Calculated properties

Ba4Zr3PbO12 (barium zirconium lead oxide) (space group Im-3m), -1.6% uniaxial strain along [111]
functional: vdW-DF-cx
calculated minimum vertical band gap: 2.408 eV

Ni2CuAgC8N8 (space group Amm2)
functional: r²SCAN+D3(BJ)
max. Γ phonon freq. (computed cell): 2309 cm-1
largest local magnetic moment (spin contribution): 0.714 μB

CdSiBi2 (space group I-42d)
functional: DFT-r2SCAN
lattice constant a: 6.577 Å
unit-cell edge length c: 12.44 Å
calculated density: 6.891 g/cm^3
average distance from each atom to its closest neighbor: 2.751 Å
smallest first-neighbour distance of cadmium: 2.900 Å
longest Cd bond length in the first coordination shell: 2.900 Å

AgZr2Sn (space group I4/mmm)
functional: DFT-PBEsol
stiffness matrix element C13: 104.7 GPa
stiffness matrix element C33: 161.1 GPa
stiffness matrix element C44: 84.07 GPa
Drude ħω_p (rms average over x, y and z): 4.101 eV
unscreened plasma energy in the basal plane: 4.657 eV
intraband plasma frequency ω_p (E ∥ c): 2.659 eV

V2CAl (space group R-3m)
functional: optB86b-vdW
calculated energy band gap: 0.00 eV
experiment: V2CAl (MAX phase, P63/mmc): band gap = 0 eV (a metal, no gap)

Pb2MgSnTe4 (lead magnesium tin telluride) (space group R3m), -1% biaxial strain in the (11-20) plane
functional: DFT-HSE06
calculated energy band gap: 0.62 eV

RaPdO3 (radium palladium oxide) (space group P63mc)
functional: DFT-PBEsol
stiffness matrix element C33: 181.8 GPa
stiffness matrix element C44: 13.79 GPa
Poisson's ratio (Voigt–Reuss–Hill average): 0.315
longitudinal sound speed in the polycrystalline material: 3.617 km s⁻¹
S-wave velocity of the polycrystalline material: 1.881 km s⁻¹
θ_D^el: 251.3 K

Pb2HfTiO6 (space group Imm2), at 4 GPa
functional: HISS+SOC
remark: without LO-TO splitting
ω_max(Γ): 867 cm-1

La-Cu-In compound LaCu2In3 (space group P6/mmm)
functional: DFT-r2SCAN
bulk modulus B_0: 78 GPa

Sc-Nb-Zn compound Sc2NbZn (space group P4/mmm), -3.6% biaxial strain in the (100) plane
functional: DFT-PBEsol
V/N: 18.2 A^3/atom

NaBC (space group P-6m2)
functional: PET-OMat-S (machine-learned potential)
ΔH_f: -0.06 eV per atom

Al4Te3SeAt4 (space group P1), at 2 GPa
functional: r²SCAN+D4
calculated minimum vertical band gap: 1.487 eV

Hf2Ge (space group I4/mcm), +4.5% uniaxial strain along [100]
functional: r²SCAN+SOC
V/N: 19.6 A^3/atom

Nb-Pt-Ga compound Nb6PtGa (space group Pm-3)
functional: DFT-HSE06
V/N: 17.1 A^3/atom

InAl2Te3 (indium aluminum telluride) (space group C2/m)
functional: PET-OMAD-S+D3(BJ) (machine-learned potential)
G_VRH: 16.45 GPa
Hill-averaged Young's modulus: 41.81 GPa
max. Γ phonon freq. (computed cell): 411.0 cm-1
Poisson's ratio (Voigt–Reuss–Hill average): 0.271

MgTiIrTl (space group F-43m)
functional: SCAN+rVV10
electron effective mass: 2.26 m0

wurtzite zinc telluride (space group P63mc), -1.5% uniaxial strain along [11-20]
functional: DFT-r2SCAN
V/N: 28.4 A^3/atom
experiment: unstrained ZnTe (P63mc): volume = 27.59 Å³/atom (diffraction)

MgY2ScN (magnesium yttrium scandium nitride) (space group P4/mmm)
functional: SevenNet-0 (machine-learned potential)
V/N: 21.6 A^3/atom

Hf2AlB6 (hafnium aluminum boride) (space group P6/mmm)
functional: MS2
near-Fermi-level density of states (DOS, window half-width ≈ 0.2 eV): 0.150 states/eV per atom

FeGa2 (space group Pmmm)
functional: optB86b-vdW+SOC
near-Fermi-level density of states (DOS, window half-width ≈ 0.4 eV): 0.642 states/eV per atom
largest local magnetic moment (spin contribution): 0.860 μB
maximum absolute site-resolved orbital moment m_orb: 0.050 μB

CaRuO4F (space group C2/m)
functional: DFT-HSE06
ΔH_f: -1.64 eV per atom

Zr2SiP3 (space group P-4m2)
functional: DFT-PBEsol
bulk modulus B_0: 139 GPa

Ga3Al3P5As (space group P3m1)
functional: DFT (LDA)
V/N: 20.4 A^3/atom

hafnium silicate (HfSiO4) (space group I41/amd), +1% uniaxial strain along [001]
functional: r²SCAN+rVV10
E_strain: 1.335 meV/atom
tension-positive uniaxial stress: 3.967 GPa